First-principles data

[PBE] L10 iron palladium (P4/mmm): magnetic moment per atom = 1.62 μB per atom [expt.: FePd (disordered fcc, Fm-3m): saturation moment per atom = 1.5 μB (298 K, atomically disordered)]
[PW91] tetragonal AlCo2Mo (P4/mmm), cell parameters taken from TiCo2Al: magnetic moment per atom = 0.70 μB per atom
[r2SCAN] CuAu-I ordered GaInAs2: a = 4.154 angstrom, lattice parameter c = 5.918 angstrom, mass per unit volume = 5.436 g/cm^3, ⟨d_NN⟩ = 2.518 angstrom, minimum first-shell distance around In = 2.620 angstrom, distance from In to its farthest first-shell neighbor = 2.620 angstrom
[PBE] orthorhombic W2Ti (Cmmm), -0.75% (001) biaxial strain: a = 3.149 angstrom, unit-cell parameter b = 13.37 angstrom, lattice parameter c = 4.559 angstrom, mass per unit volume = 14.38 g/cm^3, ⟨d_NN⟩ = 2.692 angstrom, minimum first-shell distance around Ti = 2.681 angstrom
[r2SCAN] orthorhombic AlInMgO4 (Imma), uniaxial [001] strain of +2%: calculated energy band gap = 3.39 eV
[PBE] orthorhombic VTa2Si6 (C222), +1.5% (001) biaxial strain: cell volume per atom = 14.5 Å³ per atom
[PBE+D3(BJ)] monoclinic InCuF4 (C2/m), -0.8% (001) biaxial strain (remark: doubtful; without LO-TO splitting): highest Γ-point phonon frequency = 417 cm^-1
[WC] TaAsCl, sheet: density of electronic states g(E) within roughly 0.2 eV on either side of the Fermi level = 0.491 states/eV per atom
[revTPSS] rhombohedral Ru3Nb2 (R-3m) (remark: doubtful: it includes the strain energy of another functional's geometry): ΔH_f = 0.17 eV atom⁻¹
[r²SCAN+D3(BJ)-ATM] tetragonal trimolybdenum phosphide (I-42m), uniaxial [001] strain of -2.25%, laterally clamped (remark: doubtful: it includes the strain energy of another functional's geometry): strain energy per atom = 15.01 meV atom⁻¹
[PW91] hexagonal MoNbN2 (P-6): cell volume per atom = 11.3 Å³ per atom
[LDA] hexagonal SbVTe4 (P-6m2): magnetic moment per atom = 0.13 μB per atom
[PBE] TiHfSe4, sheet, +4% uniaxial strain along the shortest lattice vector: a = 3.809 angstrom, unit-cell parameter b = 6.292 angstrom, ⟨d_NN⟩ = 2.607 angstrom, distance between the outermost atomic planes = 3.115 angstrom, minimum first-shell distance around Hf = 2.656 angstrom, distance from Hf to its farthest first-shell neighbor = 2.690 angstrom
[HSE06] orthorhombic Al2Ga4P5As (Pmm2): calculated energy band gap = 2.11 eV
[PBE] orthorhombic Zn3V4Ti (Ibam): highest spin moment of any atom = 0.410 μ_B
[PBE] cubic BST50 (Fm-3m), +3% [110]/[001] shear strain: hole effective mass (harmonic mean over directions) = 1.213 m_0, strain energy per atom = 4.106 meV atom⁻¹, tangential stress = 3.462 GPa
[MACE-MPA-0 (machine-learned potential)] RuAl2 (Fddd): cell volume per atom = 13.8 Å³ per atom
[PBEsol] monoclinic SiGe (Pm), uniaxial [001] strain of -2%: distance from Si to its farthest first-shell neighbor = 2.414 angstrom, strain averaged over the two transverse directions = 0.440 %
[PBEsol] hexagonal WHfN2 (P-6m2), uniaxial [0001] strain of -0.8%: calculated energy band gap = 0.00 eV
[MACE-MPA-0 (machine-learned potential)] hexagonal trititanium aluminide (P63/mmc), -0.75% (0001) biaxial strain: cell volume per atom = 16.4 Å³ per atom [expt.: unstrained Ti3Al (P63/mmc): volume = 16.72 Å³/atom (300 K, diffraction)]
[r2SCAN] Ta5NbC3 (Cm): minimum first-shell distance around C = 2.184 angstrom, distance from C to its farthest first-shell neighbor = 2.201 angstrom
[AM05] tetragonal barium iron niobate (P4/mmm), +0.8% (110) biaxial strain: magnetic moment per atom = 0.40 μB per atom
[PBE+U] orthorhombic CrKOF3 (Pbam): calculated E_g sampled on the k-grid (possibly larger than the full-zone gap, set to 0 when less than 0.1 eV) = 1.09 eV
[SCAN] hexagonal AgBC (P63/mmc): density of electronic states g(E) within roughly 0.2 eV on either side of the Fermi level = 0.132 states/eV per atom
[HSE06] monoclinic GeSiO4 (C2): calculated smallest direct gap = 5.831 eV
[PBE] orthorhombic SnTiBa2O6 (Amm2): cell volume per atom = 14.1 Å³ per atom
[PBE] cubic WRb2Cl6 (Fm-3m), cell parameters taken from Rb2WBr6: calculated energy band gap = 0.00 eV
[PET-MAD-S 1.6+D3(BJ) (machine-learned potential)] hexagonal Al2BeP2S (P-6m2): ΔH_f = -0.40 eV atom⁻¹
[PBE+U] monoclinic Ag3Cr2Ti4O13 (C2/m): ΔH_f = -2.47 eV atom⁻¹
[PBEsol] InAl2Bi3 (P3m1) (remark: without LO-TO splitting): highest Γ-point phonon frequency = 281 cm^-1
[PBEsol] hexagonal Ca3Ag3PBi2 (P-6): mass per unit volume = 7.096 g/cm^3, ⟨d_NN⟩ = 2.826 angstrom, a = 7.379 angstrom, lattice parameter c = 4.431 angstrom, average nearest-neighbor distance at the 9-coordinate Bi site = 3.062 angstrom
[PBE] tetragonal lanthanum aluminate (I4/mcm), pressurized to 2 GPa (remark: doubtful: it includes the strain energy of another functional's geometry): enthalpy difference with respect to the Imma structure = 0.340 meV atom⁻¹